First-principles data

When As substituting for S (site 7 of 10) in Ta3S5 [P1] (1 in 20) is calculated with HSE06 hybrid DFT, the substitution energy E_sub is 2.19 eV. When the (100) surface of Mg2SSe [Pmmn] (3.8 Å film) is calculated with TPSS, the electron affinity is 3.16 eV. When Sb12Se2Te21 [P1, #1] (far configuration) is calculated with rVV10 (remark: doubtful: the cell's symmetry or starting geometry may have kept it from a lower structure), the E(pair) − E(isolated defects) is -0.603 eV. We ran r2SCAN meta-GGA on a neutral vacant Ge site (Va_Ge) in Pd2Ni3GeSi3 [Amm2, #38] (36-atom simulation cell) and found that its average outward relaxation of the first-neighbor shell around the defect is 0.007 angstrom and its maximum host-atom displacement is 0.372 angstrom. We ran DFT (PBEsol) on a vanadium dopant on an In site (4-fold site) in Pt3In7 [Im-3m, #229] (1/28 substitution) and found that its density of states N(E) averaged over approximately E_F ± 0.4 eV is 0.365 states/eV per atom, its electron spin polarization in an energy window around E_F is 24.21 % and its maximum local spin moment is 2.515 μ_B. We ran HSE06 hybrid DFT on a Sn dopant on an As site (Sn_As) (site 3 of 4) in Ga4Al3As4Sb3 [P1, #1] (1/8 substitution) (remark: doubtful: it includes the strain energy of another functional's geometry) and found that its substitution energy E_sub is 1.88 eV. When baddeleyite (zirconium oxide) is calculated with HSE06 hybrid DFT, the computed E_g (direct) is 5.340 eV. Measurements on it find a smallest direct gap of 5.3 eV (monoclinic, electron energy loss spectroscopy). We ran r2SCAN+rVV10 on the (101) surface of NaFeP [P4/nmm, #129] (thickness t = 9.8 Å) and found that its computed band gap is 0.00 eV. When a Hf dopant on a Ti site (Hf_Ti) in Zr3TiN [R-3m, #166] (1/7 substitution) is calculated with HSE06 hybrid DFT, the density of states N(E) averaged over approximately E_F ± 0.4 eV is 0.727 states/eV per atom. When Ga substituting for Si in LiInSi2O6 [C2/c] (1 in 8) is calculated with DFT (PBEsol) (remark: doubtful), the substitution energy E_sub is 5.59 eV. When Zr4Au4AlGa3 [P-43m, #215] is calculated with MACE-MPA-0 (machine-learned potential), the bulk modulus B_0 is 109 GPa. We ran r2SCAN meta-GGA on a neutral vacant H site (Va_H) (site 1 of 2) in HfSeH2 [R3m, #160] (32-atom simulation cell) (remark: doubtful: the moment doesn't fit the electron count, so bands are partly filled on this k-mesh) and found that its total magnetic moment per cell is 0.778 μ_B and its maximum local spin moment is 0.055 μ_B. When the (11-20) surface of Ni3InBi [P-6m2, #187] (thickness t = 8.5 Å) is calculated with DFT-LDA, the vacuum work function is 4.60 eV. When the (100) surface of Sr3SeTe2 [Immm] (9.1 Å film) is calculated with HSE06 hybrid DFT, the ionization potential (IP) is 4.75 eV. When Pd5Pt7Al4 [Amm2, #38] is calculated with r2SCAN meta-GGA (remark: doubtful: it includes the strain energy of another functional's geometry), the enthalpy of formation is -0.71 eV per atom. When a Ru dopant on a Si site (Ru_Si) in chalcopyrite zinc silicon arsenide (1/8 substitution) is calculated with HSE06 hybrid DFT, the computed largest energy gap near the Fermi level is 1.150 eV and the computed occupied-unoccupied gap is 1.150 eV. Measurements on undoped ZnSiAs2 (chalcopyrite, I-42d) find a band gap of 1.7 eV (298 K).